{"formula": "ZnMgSe2", "sg": "R3m, #160", "xc": "PET-MAD-S 1.6 (machine-learned potential)", "GH [GPa]": 22.49, "Hill Young's modulus EH [GPa]": 59.09, "elastic constant C11 [GPa]": 88.23, "elastic constant C12 [GPa]": 36.82, "elastic constant C13 [GPa]": 31.70, "elastic constant C33 [GPa]": 98.18}
{"formula": "Sc2LuLaO6", "sg": "P-3m1, #164", "xc": "SevenNet-0 (machine-learned potential)", "GH [GPa]": 59.07, "Hill Young's modulus EH [GPa]": 156.7, "elastic constant C11 [GPa]": 227.0, "elastic constant C12 [GPa]": 124.3, "elastic constant C13 [GPa]": 112.1, "elastic constant C33 [GPa]": 208.3}
{"formula": "In5Ni6Pd", "sg": "Imm2, #44", "xc": "SevenNet-l3i5 (machine-learned potential)", "GH [GPa]": 36.91, "Hill Young's modulus EH [GPa]": 99.93}
{"formula": "beta-NiZn", "sg": "Pm-3m", "xc": "PET-MAD-S 1.6 (machine-learned potential)", "GH [GPa]": 38.69, "Hill Young's modulus EH [GPa]": 107.0, "elastic constant C11 [GPa]": 155.6, "elastic constant C12 [GPa]": 150.9, "elastic constant C44 [GPa]": 117.8, "Poisson's ratio (Voigt–Reuss–Hill average)": 0.383}
{"formula": "MgCoO2", "sg": "P4/mmm", "xc": "PET-OMat-S (machine-learned potential)", "GH [GPa]": 38.86, "Hill Young's modulus EH [GPa]": 103.5, "elastic constant C11 [GPa]": 220.4, "elastic constant C12 [GPa]": 118.9, "elastic constant C13 [GPa]": 4.57, "elastic constant C33 [GPa]": 238.3}
{"formula": "CrBeN2", "sg": "P6_3/mmc, #194", "xc": "MACE-MPA-0 (machine-learned potential)", "GH [GPa]": 98.33, "Hill Young's modulus EH [GPa]": 263.9, "elastic constant C11 [GPa]": 441.5, "elastic constant C12 [GPa]": 269.9, "elastic constant C13 [GPa]": 126.2, "elastic constant C33 [GPa]": 579.1}
{"formula": "bcc W", "xc": "GFN1-xTB (tight binding)", "GH [GPa]": 137.7, "Hill Young's modulus EH [GPa]": 355.7, "elastic constant C11 [GPa]": 423.0, "elastic constant C12 [GPa]": 214.8, "elastic constant C44 [GPa]": 166.1, "Poisson's ratio (Voigt–Reuss–Hill average)": 0.291, "experiment": "shear modulus 160.2 GPa (295 K, Voigt-Reuss-Hill average of ultrasonic elastic constants), Young's modulus 410 GPa (bcc, 293 K), C11 512.6 GPa (single crystal, 293 K, ultrasonic), C12 205 GPa (single crystal, 293 K), C44 151.4 GPa (bcc, single crystal, 298 K), Poisson's ratio 0.28 (bcc)"}
{"formula": "TiPbO3", "sg": "Pm-3m, #221", "case": "cell parameters taken from PbZrO3", "xc": "r²SCAN", "GH [GPa]": 58.42, "Hill Young's modulus EH [GPa]": 142.2, "elastic constant C11 [GPa]": 131.1, "elastic constant C12 [GPa]": 59.89, "elastic constant C44 [GPa]": 81.37, "experiment": "unstrained TiPbO3 (P4mm): Young's modulus 81 GPa (298 K); unstrained TiPbO3 (cubic paraelectric, Pm-3m): C11 234 GPa (783 K), C44 62 GPa (783 K)"}
{"formula": "CGeSi14", "sg": "P-42m, #111", "xc": "PET-OMAD-S (machine-learned potential)", "GH [GPa]": 55.80, "Hill Young's modulus EH [GPa]": 140.3, "elastic constant C11 [GPa]": 152.4, "elastic constant C12 [GPa]": 70.63, "elastic constant C13 [GPa]": 67.37, "elastic constant C33 [GPa]": 151.5}
{"formula": "C7Si", "sg": "P3m1, #156", "xc": "PET-OMAD-S (machine-learned potential)", "GH [GPa]": 326.0, "Hill Young's modulus EH [GPa]": 736.2, "elastic constant C11 [GPa]": 771.9, "elastic constant C12 [GPa]": 161.2, "elastic constant C13 [GPa]": 30.18, "elastic constant C33 [GPa]": 993.4}
{"formula": "TaGaCd2As4", "sg": "Pmm2, #25", "xc": "r²SCAN", "GH [GPa]": 18.16, "Hill Young's modulus EH [GPa]": 49.63, "Poisson's ratio (Voigt–Reuss–Hill average)": 0.366, "longitudinal sound speed in the polycrystalline material [km/s]": 3.732, "transverse sound velocity vt of the polycrystalline aggregate [km/s]": 1.714}
{"formula": "Hg3S2Se", "sg": "Imm2, #44", "xc": "PET-OMat-S (machine-learned potential)", "GH [GPa]": 15.91, "Hill Young's modulus EH [GPa]": 42.80, "Poisson's ratio (Voigt–Reuss–Hill average)": 0.345, "longitudinal sound speed in the polycrystalline material [km/s]": 3.034, "transverse sound velocity vt of the polycrystalline aggregate [km/s]": 1.475, "elastic Debye temperature θD [K]": 162.1}
{"formula": "Zn2Hg2S3Se", "sg": "P3m1, #156", "xc": "Stillinger-Weber (force field)", "GH [GPa]": 29.19, "Hill Young's modulus EH [GPa]": 77.57, "elastic constant C11 [GPa]": 114.2, "elastic constant C12 [GPa]": 57.00, "elastic constant C13 [GPa]": 52.85, "elastic constant C33 [GPa]": 126.2}
{"formula": "MnLa2SiO6", "sg": "P4/mmm, #123", "xc": "MACE-MPA-0 (machine-learned potential)", "GH [GPa]": 61.75, "Hill Young's modulus EH [GPa]": 164.0, "elastic constant C11 [GPa]": 256.1, "elastic constant C12 [GPa]": 98.01, "elastic constant C13 [GPa]": 110.6, "elastic constant C33 [GPa]": 279.8}
{"formula": "Mg2GeSiN4", "sg": "Pc, #7", "xc": "SevenNet-l3i5 (machine-learned potential)", "GH [GPa]": 90.19, "Hill Young's modulus EH [GPa]": 227.1}
{"formula": "C15 Zn2Zr", "sg": "Fd-3m, #227", "xc": "PET-OMat-S (machine-learned potential)", "GH [GPa]": 55.41, "Hill Young's modulus EH [GPa]": 140.4, "elastic constant C11 [GPa]": 176.5, "elastic constant C12 [GPa]": 62.58, "elastic constant C44 [GPa]": 54.40}
{"formula": "PbTiBa2O6", "sg": "Fm-3m, #225", "xc": "GGA-PBEsol", "GH [GPa]": 86.37, "Hill Young's modulus EH [GPa]": 216.7, "elastic constant C11 [GPa]": 265.6, "elastic constant C12 [GPa]": 87.56, "elastic constant C44 [GPa]": 84.64}
{"formula": "GaAgK2F6", "sg": "Fm-3m, #225", "case": "cell parameters taken from K2AgInF6", "xc": "PET-OMat-S+D3(BJ) (machine-learned potential)", "GH [GPa]": 5.34, "Hill Young's modulus EH [GPa]": 15.01, "elastic constant C11 [GPa]": 36.72, "elastic constant C12 [GPa]": 20.88, "elastic constant C44 [GPa]": 4.09, "Poisson's ratio (Voigt–Reuss–Hill average)": 0.404}
{"formula": "CsPbI3", "sg": "Pm-3m", "case": "on the lattice of CsPbBr3", "xc": "PET-OMAD-S (machine-learned potential)", "GH [GPa]": 12.59, "Hill Young's modulus EH [GPa]": 33.98, "elastic constant C11 [GPa]": 94.53, "elastic constant C12 [GPa]": 9.40, "elastic constant C44 [GPa]": 3.75, "Poisson's ratio (Voigt–Reuss–Hill average)": 0.350}
{"formula": "GaYN2", "sg": "P3m1, #156", "xc": "MACE-MPA-0 (machine-learned potential)", "GH [GPa]": 35.28, "Hill Young's modulus EH [GPa]": 94.29, "elastic constant C11 [GPa]": 136.8, "elastic constant C12 [GPa]": 70.27, "elastic constant C13 [GPa]": 77.99, "elastic constant C33 [GPa]": 139.6}
{"formula": "WTiSi4", "sg": "Amm2, #38", "xc": "MACE-MPA-0 (machine-learned potential)", "remark": "doubtful: it relaxed to a cell whose proportions differ from the given one's by over 8%", "GH [GPa]": 71.94, "Hill Young's modulus EH [GPa]": 184.5}
{"formula": "HgCdS2", "sg": "P63mc", "xc": "GGA-PBEsol", "GH [GPa]": 16.54, "Hill Young's modulus EH [GPa]": 45.48, "elastic constant C11 [GPa]": 85.31, "elastic constant C12 [GPa]": 53.30, "elastic constant C13 [GPa]": 43.90, "elastic constant C33 [GPa]": 94.52}
{"formula": "ScGa3Al4N8", "sg": "Pm", "xc": "PET-MAD-S 1.6 (machine-learned potential)", "GH [GPa]": 101.2, "Hill Young's modulus EH [GPa]": 257.9}
{"formula": "InSrGe", "sg": "Pnma, #62", "xc": "MACE-MPA-0 (machine-learned potential)", "GH [GPa]": 11.45, "Hill Young's modulus EH [GPa]": 31.06}
{"formula": "hexagonal WO3", "sg": "P6/mmm, #191", "xc": "r²SCAN", "GH [GPa]": 121.8, "Hill Young's modulus EH [GPa]": 302.4, "elastic constant C11 [GPa]": 405.1, "elastic constant C12 [GPa]": 97.16, "elastic constant C13 [GPa]": 38.71, "elastic constant C33 [GPa]": 609.5}
{"formula": "rock-salt SnS", "xc": "rev-vdW-DF2", "GH [GPa]": 32.28, "Hill Young's modulus EH [GPa]": 81.56, "energy relative to the Pnma phase [meV atom⁻¹]": 34.50, "Poisson's ratio (Voigt–Reuss–Hill average)": 0.263, "longitudinal sound speed in the polycrystalline material [km/s]": 4.438, "transverse sound velocity vt of the polycrystalline aggregate [km/s]": 2.515, "experiment": "SnS (Pnma): shear modulus 14.5 GPa (ultrasonic pulse echo), Young's modulus 39.6 GPa (ultrasonic pulse echo), Poisson's ratio 0.251 (polycrystal, 97% dense, ultrasonic longitudinal and transverse speeds), longitudinal speed of sound 3715 m/s (ultrasonic pulse echo), transverse speed of sound 1701 m/s (ultrasonic pulse echo)"}
{"formula": "Tl2EuNa", "sg": "P4/mmm, #123", "xc": "SevenNet-l3i5 (machine-learned potential)", "GH [GPa]": 8.73, "Hill Young's modulus EH [GPa]": 23.28, "elastic constant C11 [GPa]": 32.03, "elastic constant C12 [GPa]": 19.84, "elastic constant C13 [GPa]": 17.87, "elastic constant C33 [GPa]": 34.10}
{"formula": "Co8Ta3Ti", "sg": "P3m1, #156", "xc": "MACE-MPA-0 (machine-learned potential)", "GH [GPa]": 65.84, "Hill Young's modulus EH [GPa]": 178.7, "elastic constant C11 [GPa]": 320.9, "elastic constant C12 [GPa]": 166.0, "elastic constant C13 [GPa]": 153.1, "elastic constant C33 [GPa]": 296.0}
{"formula": "zinc-blende AlP", "sg": "F-43m, #216", "xc": "GFN1-xTB (tight binding)", "GH [GPa]": 37.89, "Hill Young's modulus EH [GPa]": 96.14, "elastic constant C11 [GPa]": 102.5, "elastic constant C12 [GPa]": 52.62, "elastic constant C44 [GPa]": 50.14, "Poisson's ratio (Voigt–Reuss–Hill average)": 0.269}
{"formula": "B2 NiAl", "case": "cell parameters taken from AlCu", "xc": "CHGNet 0.3.0 (machine-learned potential)", "GH [GPa]": 26.18, "Hill Young's modulus EH [GPa]": 71.87, "elastic constant C11 [GPa]": 111.5, "elastic constant C12 [GPa]": 85.71, "elastic constant C44 [GPa]": 41.93, "Poisson's ratio (Voigt–Reuss–Hill average)": 0.373, "experiment": "unstrained NiAl (Pm-3m): shear modulus 71.5 GPa (polycrystal, 295 K), Poisson's ratio 0.313 (polycrystal, 295 K); unstrained NiAl (B2, Pm-3m): C12 143 GPa (single crystal, 298 K); unstrained NiAl (Pm-3m): Young's modulus 184 GPa (293 K), C11 212 GPa, C44 116 GPa"}
{"formula": "SnAl2ZnO6", "sg": "P-3m1, #164", "xc": "MACE-MPA-0+D3(BJ) (machine-learned potential)", "GH [GPa]": 62.42, "Hill Young's modulus EH [GPa]": 161.3, "elastic constant C11 [GPa]": 282.9, "elastic constant C12 [GPa]": 125.8, "elastic constant C13 [GPa]": 77.26, "elastic constant C33 [GPa]": 137.8}
{"formula": "Al6Se5S", "sg": "Cm", "xc": "MACE-MPA-0+D3(BJ) (machine-learned potential)", "GH [GPa]": 21.76, "Hill Young's modulus EH [GPa]": 54.99, "Poisson's ratio (Voigt–Reuss–Hill average)": 0.263}